Calculated properties

Q: What does r²SCAN give for CaBe₂O₃ (Aea2)?
A: The E_form is -3.0 eV per atom.

Q: What does r2SCAN+rVV10 give for Sb2SeS2 (P21)?
A: The density is 4.49 g/cm³, the E_compound − E_competing phases is 52 meV per atom and the cohesive energy per atom is 3.15 eV per atom.

Task: estimate the r²SCAN result for BaCaZr2O6 (R32).
Answer: density 5.40 g/cm³, E_compound − E_competing phases 51 meV per atom and cohesive energy per atom 6.80 eV per atom

Task: estimate the r2SCAN+rVV10 result for CsAuO (I4/mmm).
Answer: density 7.35 g/cm³, E_compound − E_competing phases -48 meV per atom and cohesive energy per atom 3.43 eV per atom
Experiment gives CsAuO (tetragonal, KAgO type, I-4) a density of 7.26 g/cm³ (directly measured density).

Q: What does r²SCAN give for EuCu₂Sb₂ (P4/nmm)?
A: The net magnetization is 0.0 μB/atom.

Task: estimate the r2SCAN+U result for MnFeCl₄ (P4̄2₁m).
Answer: E_form -1.4 eV per atom

Task: estimate the GGA-PBE result for ZrBe2H (P-6m2).
Answer: incompressibility 131 GPa

Task: estimate the r²SCAN result for Pa3Ni2 (R-3).
Answer: density 13.65 g/cm³, E_compound − E_competing phases 75 meV per atom, cohesive energy per atom 5.87 eV per atom and total density of states (TDOS) at E_F 1.28 per eV per atom

Q: What does r2SCAN0 give for LiBeCl₃ (C222)?
A: The E_form is -1.8 eV per atom.

Task: estimate the GGA-PBE result for Fe₃Co₄Ge (Im3̄m).
Answer: density 8.48 g/cm³, E_compound − E_competing phases 15 meV per atom, cohesive energy per atom 4.91 eV per atom and total density of states (TDOS) at E_F 0.68 per eV per atom

Q: What does HSE give for SrSn₃O₄ (P6̄2c)?
A: The calculated E_g is 2.4 eV.

Task: estimate the r2SCAN+U result for RbMnVO₄ (P6₃).
Answer: V/N 18 Å³/atom

Q: What does r²SCAN give for EuNi₅InAs₂ (P4/mmm)?
A: The incompressibility is 100 GPa.

Q: What does r²SCAN give for Rb (Fddd)?
A: The V/N is 97 Å³/atom.
In the lab, Rb (Im-3m) shows a volume of 88.37 Å³/atom (77 K, diffraction).

Task: estimate the r²SCAN result for GdMnGe (Pnma).
Answer: net magnetization 0.0 μB/atom

Q: What does r2SCAN+U give for monoclinic ferric phosphate?
A: The incompressibility is 67 GPa.
As measured, FePO4 (P3121) has a bulk modulus of 24.2 GPa (high-pressure neutron powder diffraction).